Simulation summary

PET-MAD-S 1.6 (machine-learned potential) run on Rb4PdPtCl8 (I4/mmm, No. 139) finished: bulk modulus = 13 GPa
SevenNet-0 (machine-learned potential) run on Ba2Sr2BiSb (Imm2, No. 44) finished: bulk modulus = 22 GPa
DFT-PBEsol run on W2MoSi6 (Fmmm, No. 69) finished: bulk modulus = 231 GPa
PET-OMAD-S (machine-learned potential) run on Mg4Zn2S3Te3 (Cm, No. 8) finished: bulk modulus = 47 GPa
PET-OMAD-S (machine-learned potential) run on SnGe2Si3N8 (Pm, No. 6) finished: bulk modulus = 151 GPa
PET-MAD-S 1.6 (machine-learned potential) run on WMoC (P21/c) finished: bulk modulus = 296 GPa
MACE-MPA-0 (machine-learned potential) run on spinel cadmium selenochromite (Fd-3m, No. 227) finished: bulk modulus = 65 GPa [measured: bulk modulus 81 GPa (powder, 300 K, synchrotron XRD in helium)]
PET-OMAD-S (machine-learned potential) run on HfZrAl6 (I4mm, No. 107) finished: bulk modulus = 99 GPa
PBE+D3(BJ) run on Al3GaTe2Se2 (P3m1) finished: bulk modulus = 29 GPa
CHGNet 0.3.0 (machine-learned potential) run on Sr2ScVO6 (I4/m) finished: bulk modulus = 143 GPa
PBEsol+D3 run on CaCdF4 (Pmmn, No. 59) finished: bulk modulus = 95 GPa
SevenNet-0 (machine-learned potential) run on Fe2SeO6 (P42/mnm, No. 136) (remark: not the ground state) finished: bulk modulus = 164 GPa